Simulation summary

Formula & Symmetry & System & expt. & Functional & Remark & Result \\
\hline
KAlS2 & Ama2 & - & - & r²SCAN & - & calculated band gap 3.80 eV \\
In$_2$SnTeO$_8$ & Cmmm, #65 & - & - & r2SCANh & - & volume 12.3 Å³ per atom \\
CsCaP & P4/nmm, #129 & - & - & PET-OMat-S (machine-learned potential) & - & energy of formation -0.81 eV per atom \\
SrLaTi2O6 & I-42m & - & - & MACE-MPA-0 (machine-learned potential) & without LO-TO splitting & top optical phonon 636 cm⁻¹ \\
Ga$_5$P$_2$As$_2$Sb & R3m, #160 & biaxial ε$_∥$ = -0.5%, (10$\bar{1}$0) plane & - & PET-OMAD-S (machine-learned potential) & - & lowest optical phonon at the zone centre (negative if imaginary) 37.30 cm⁻¹ \\
In$_2$AlBAs$_4$ & Amm2, #38 & - & - & PBEsol & - & energy of formation -0.02 eV per atom \\
In$_2$AlP$_2$N & P3m1, #156 & - & - & PBEsol & - & energy of formation -0.07 eV per atom \\
Sr2CdO2ClBr & I4mm & - & - & MACE-MPA-0 (machine-learned potential) & - & elastic constant C44 12.90 GPa; Poisson's ratio (Hill average) 0.297; longitudinal speed of sound in a polycrystal 4.005 km/s; transverse speed of sound in a polycrystal 2.153 km/s; elastic Debye temperature 257.2 K \\
SiCO2Cl & C2/m & - & - & HSE06 & - & calculated band gap 2.43 eV \\
CdZnGeSe$_4$ & I$\bar{4}$, #82 & - & - & PET-MAD-S 1.6+D3(BJ) (machine-learned potential) & - & elastic constant C44 23.12 GPa; Poisson's ratio (Hill average) 0.290; longitudinal speed of sound in a polycrystal 3.573 km/s; transverse speed of sound in a polycrystal 1.942 km/s; elastic Debye temperature 220.4 K \\
Ag$_5$Al & P4/mmm, #123 & at 3 gigapascals & - & PET-MAD-S 1.6 (machine-learned potential) & - & volume 16.4 Å³ per atom \\
Ti3Ru5 & P-6m2 & - & - & PET-OMAD-S (machine-learned potential) & without LO-TO splitting & top optical phonon 265 cm⁻¹ \\
SiSSe & Cc, #9 & - & - & PBEsol & - & volume 23.6 Å³ per atom \\
Ba$_4$BiAsO$_8$ & Cmmm, #65 & - & - & BEEF-vdW & - & energy of formation -2.23 eV per atom \\
Hg$_6$MgS$_2$Se$_5$ & R3m, #160 & - & - & MACE-MPA-0+D3(BJ) (machine-learned potential) & without LO-TO splitting & top optical phonon 290 cm⁻¹ \\
Au$_5$Pt & P4/mmm, #123 & - & - & HSE06 & - & volume 17.1 Å³ per atom \\
Hf$_2$GaN & P6$_3$/mmc, #194 & uniaxial strain ε = +1.5% along [1$\bar{1}$00] & - & HISS & - & calculated band gap 0.00 eV \\
Zn$_2$SeTe & R3m, #160 & - & - & LDA & without LO-TO splitting & top optical phonon 240 cm⁻¹ \\
Ba2SnO4 & Pbam & - & Ba2SnO4 (I4/mmm): volume 16.17 Å³/atom (diffraction) & r²SCAN & - & volume 16.9 Å³ per atom \\
LiNbO3-type ZnSnO$_3$ & - & uniaxial strain ε = +3% along [1$\bar{1}$00] & - & PBEsol & - & energy relative to the unstrained cell 6.683 meV/atom; uniaxial stress, positive in tension 6.290 GPa \\
Nb2Ag & I4/mcm & - & - & r²SCAN & - & density 8.911 g/cm³; mean distance to the nearest neighbour 2.615 Å; lattice constant a 6.483 Å; lattice constant c 5.209 Å; mean distance from the Ag site to its 10 nearest neighbours 2.771 Å \\
HfNbWAl$_9$ & Fmm2, #42 & - & - & HSEsol & - & density of states within about 0.4 eV of the Fermi level 0.140 states/eV per atom \\
SiC$_2$N$_4$ & Pn$\bar{3}$m, #224 & - & - & LDA & - & energy of formation -0.35 eV per atom \\
zinc-blende GaSb & - & +3.6% [001]/[110] shear strain & unstrained GaSb (sphalerite, F-43m): band gap 0.68 eV (298 K) & TASK & - & calculated smallest direct gap 0.569 eV \\
PbCd4Te2Se3 & Cm & - & - & LDA & - & mean electron mass 0.36 electron masses \\
Li$_2$GeSe$_3$ & Imm2, #44 & biaxial ε$_∥$ = +2%, (001) plane & - & LDA & - & energy relative to the unstrained cell 2.158 meV/atom; mean in-plane stress, positive in tension 0.824 GPa \\
ordered GeS0.5Te0.5Se & Cm & - & - & LDA & - & mean electron mass 0.47 electron masses \\
W$_2$IrNiCu$_2$Al$_2$ & P$\bar{4}$m2, #115 & - & - & r²SCAN & - & density of states within about 0.2 eV of the Fermi level 0.726 states/eV per atom \\
Zr2AuZn & P4/mmm & - & - & RPA@r2SCAN & doubtful: it includes the strain energy of another functional's geometry & energy of formation -0.36 eV per atom \\
LuZnPO & R$\bar{3}$m, #166 & - & - & r²SCAN & - & energy of formation -2.03 eV per atom \\
Ca$_3$BPO$_3$ & P6$_3$/mmc, #194 & - & - & PBEsol+D3(BJ) & - & energy of formation -2.61 eV per atom \\
Ge$_3$Si & P$\bar{4}$m2, #115 & at 4 gigapascals & - & PBEsol & - & lattice constant a 3.915 Å; lattice constant c 5.520 Å; density 4.827 g/cm³; mean distance to the nearest neighbour 2.386 Å; shortest distance from Ge to its first shell of neighbours 2.377 Å; longest distance from Ge to its first shell of neighbours 2.414 Å \\